Computed values

We ran r2SCAN meta-GGA on TiCoGe in P-62m and found that its volume is 14 Å³ per atom. We ran r²SCAN+U on Rb2WF6 in #164 and found that its volume is 17 Å³ per atom. When C8H7O2RbTe in P21/c is calculated with r²SCAN+rVV10, the volume is 13 Å³ per atom. We ran r2SCAN meta-GGA on Ba5La3Ga4O16 in #1 and found that its volume is 16 Å³ per atom. We ran r2SCAN meta-GGA on Mn2Pd7Au3 in #69 and found that its volume is 16 Å³ per atom. When C2H8N6NiS2 in #14 is calculated with r²SCAN+rVV10, the volume is 10 Å³ per atom. Experiment gives it a volume of 10.35 Å³/atom (293 K, diffraction). When La2RhAu3Ge4 in #115 is calculated with r2SCAN meta-GGA, the volume is 20 Å³ per atom. When CoNiP6 in #12 is calculated with r2SCAN meta-GGA, the volume is 14 Å³ per atom. We ran r²SCAN+rVV10 on Na2BaPbCl6 in R3 and found that its volume is 28 Å³ per atom. When VNi5Ga4 in #123 is calculated with r2SCAN meta-GGA, the volume is 12 Å³ per atom. When C2H6OS in #14 is calculated with r²SCAN+rVV10, the volume is 9 Å³ per atom. In experiments on C2H6OS (P21/c), the volume is 9.94 Å³/atom (100 K, diffraction). We ran r2SCAN meta-GGA on Ag2Sn in #139 and found that its volume is 20 Å³ per atom. We ran r2SCAN meta-GGA on CaB2TeO6 in #148 and found that its volume is 12 Å³ per atom. When YZnGa3 in #5 is calculated with r2SCAN meta-GGA, the volume is 18 Å³ per atom. We ran r2SCAN meta-GGA on SrPdZn2Si in #44 and found that its volume is 19 Å³ per atom. We ran r2SCAN meta-GGA on SrPdAl2 in #63 and found that its volume is 23 Å³ per atom.